Simulation summary

According to r²SCAN, ZrV2O7 [Pa-3] has a K_0 of 77 GPa. Measurements on it find a bulk modulus of 17 GPa (high-pressure synchrotron X-ray powder diffraction).

According to r²SCAN, MgNi [Fd-3m] has a K_0 of 83 GPa.

According to r2SCAN+U, BaLaFeO4 [I4mm] has a K_0 of 115 GPa.

According to r²SCAN, ordered Zr0.25Ti0.75 [Pmmn] has a K_0 of 109 GPa.

According to r²SCAN, Cs2Sn2O3 [R-3m] has a K_0 of 26 GPa.

At the r²SCAN level, KCu4Se3 [P4/mmm] shows a K_0 of 46 GPa.

At the GGA-PBEsol level, CaRu4B4 [P42/n] shows a K_0 of 231 GPa.

According to r²SCAN, Sr3SiO5 [P4/ncc] has a K_0 of 64 GPa.

At the r2SCAN+rVV10 level, MgIn [P4/mmm] shows a K_0 of 50 GPa.

At the r²SCAN level, CaO2 [Cmce] shows a K_0 of 96 GPa.

According to r²SCAN, LiAl [Pmma] has a K_0 of 42 GPa.

According to r²SCAN, YbIr4Ge2P10 [C2/m] has a K_0 of 172 GPa.

According to r2SCAN+rVV10, Zn2InNS2 [Imm2] has a K_0 of 97 GPa.

According to r2SCAN+rVV10, Li2HgSiSe4 [Pmn2_1] has a K_0 of 38 GPa.

At the r²SCAN level, Tl4CdZn5Te8 [C2] shows a K_0 of 31 GPa.

At the r2SCAN+rVV10 level, Na3PaO4 [P2/c] shows a K_0 of 68 GPa.

According to r²SCAN, Cs2TiSnW2O8(AsO4)2 [P3] has a K_0 of 18 GPa.

At the r²SCAN level, La3AgIn2Se8 [Cmc21] shows a K_0 of 61 GPa.

According to GGA-PBEsol, Ni3InGa2 [P4/mmm] has a K_0 of 157 GPa.

According to r2SCAN+U, CoAlO3 [R-3] has a K_0 of 263 GPa.

At the GGA-PBEsol level, Dy6ReO12 [P21/c] shows a K_0 of 149 GPa.

According to r²SCAN, AgGaAl [F-43m] has a K_0 of 79 GPa.

At the r²SCAN level, PbMg4GeV2O12 [I212121] shows a K_0 of 123 GPa.

According to r²SCAN, Lu2Cu3Zn8Al6 [R-3m] has a K_0 of 106 GPa.

According to r2SCAN+rVV10, Sr2LaGe3O9 [P-3m1] has a K_0 of 189 GPa.

At the r²SCAN level, Fe7Ge3S13 [Cc] shows a K_0 of 38 GPa.

According to r²SCAN, LiAl2VN4 [Pmn21] has a K_0 of 152 GPa.

At the r²SCAN level, ScIn3S6 [P-31c] shows a K_0 of 14 GPa.

At the r2SCAN+D4 level, Bi2Sb2Te3 [R-3m] shows a K_0 of 31 GPa.

At the r²SCAN level, Sm5YN4 [P2/c] shows a K_0 of 92 GPa.

According to r²SCAN, Y2Ti2O7 [P-1] has a K_0 of 167 GPa. In experiments on Y2Ti2O7 (Fd-3m), the bulk modulus is 204 GPa (high-pressure X-ray diffraction).

At the r2SCAN+rVV10 level, Zn4GeTe5 [P3m1] shows a K_0 of 49 GPa.